DFT results

At the MACE-MPA-0 (machine-learned potential) level, Fe2Pt3 in I4/mmm (remark: without LO-TO splitting) shows a highest Γ-point phonon frequency of 247 cm⁻¹.

According to DFT-r2SCAN, AlB2P2Sb in P3m1, trigonal (lattice fixed to that of GaB2P2Sb) has a computed lowest direct bandgap of 0.776 eV.

According to PET-MAD-S 1.6 (machine-learned potential), delafossite CuAlO2 in R-3m, rhombohedral has an average lattice thermal conductivity at 300 K of 60.06 W/m·K, a lattice thermal conductivity perpendicular to the c axis at 300 K of 51.07 W/m·K, a κL along the c axis at 300 K of 78.04 W/m·K and an orientation-averaged phonon thermal conductivity at 300 K for isotopically pure material of 61.03 W/m·K. Experiment gives it a thermal conductivity of 3.5 W/(m K) (delafossite, 298 K).

At the HISS+SOC level, CaSiSeO6 in P312 shows a wavenumber of the lowest-lying optical phonon at the Brillouin zone centre (negative if imaginary) of 198.6 cm⁻¹.

According to DFT-PBEsol, Ti8NbVCo2 in I4/mmm, tetragonal has a computed E_gap of 0.00 eV.

According to DFT-PBEsol, LiTaO2 in P6_3/mmc, hexagonal has a formation energy from the elements of -2.48 eV per atom.

According to PET-OMat-S (machine-learned potential), Mg3Hg3Se4Te2 in P3m1, trigonal has a wavenumber of the lowest-lying optical phonon at the Brillouin zone centre (negative if imaginary) of 15.34 cm⁻¹.

According to r²SCAN+D3(BJ), YCuSTe in R-3m has a formation energy from the elements of -1.35 eV per atom.

At the DFT-PBEsol level, CsMgAuSe2 in P2/c, monoclinic (remark: doubtful: it relaxed to a cell whose proportions differ from the given one's by over 8%) shows a volume of 28.8 Å³ per atom.

At the r²SCAN+SOC level, K2RbPS4 in I-42m, tetragonal shows a formation energy from the elements of -1.13 eV per atom.

At the DFT-HSE06 level, IrAlF6 in R-3, rhombohedral shows a bulk modulus B of 44 GPa.

At the DFT-HSE06 level, Mg2LaSi2 in P4/mmm, tetragonal shows a formation energy from the elements of -0.53 eV per atom.

At the r²SCAN+D3(BJ)-ATM level, Sc2C in I4_1/amd, tetragonal (lattice fixed to that of Sc2O) shows a computed E_gap of 0.00 eV.

At the MACE-MPA-0 (machine-learned potential) level, bcc K (ε_biax = +2% in the (001) plane) shows a volume of 75.4 Å³ per atom. In experiments on unstrained K (Im-3m), the volume is 71.77 Å³/atom (66 K, diffraction).

According to r²SCAN+rVV10, Co2SbAsS2 in P2_1, monoclinic (+3% [001] uniaxial strain) has a computed E_gap of 0.70 eV.

According to r²SCAN+D3(BJ), ordered SrCaMgSbAs0.5P0.5 in Cm, monoclinic has a volume of 28.0 Å³ per atom.